Al2In2N3As (space group Pm), biaxial ε∥ = -2%, (001) plane / PET-MAD-S 1.6 (machine-learned potential) / mean atomic volume 15 Å3/atom
intermetallic TaVCu6Zn4 (space group I4/mmm) / PBEsol / mean atomic volume 13 Å3/atom
Ta5Si (space group R-3m) / r²SCAN+D3(BJ)-ATM / mean atomic volume 18 Å3/atom
NaH2N (space group P21/m) / r²SCAN / mean atomic volume 9 Å3/atom [measured: NaH2N (Fddd): volume 11.79 Å³/atom (diffraction)]
Nb2AlC (niobium aluminum carbide) (space group R-3m) / PET-OMAD-S (machine-learned potential) / mean atomic volume 14 Å3/atom
Ru3CN2 (space group Amm2) / PET-OMat-S (machine-learned potential) / mean atomic volume 11 Å3/atom
CdAs2 (cadmium arsenide) (space group P-3m1) / LDA / mean atomic volume 21 Å3/atom
AlB2-type MgB2, under uniaxial strain of -1.5% in the [11-20] direction / PBEsol / mean atomic volume 9 Å3/atom [measured: unstrained MgB2 (P6/mmm): volume 9.68 Å³/atom (diffraction)]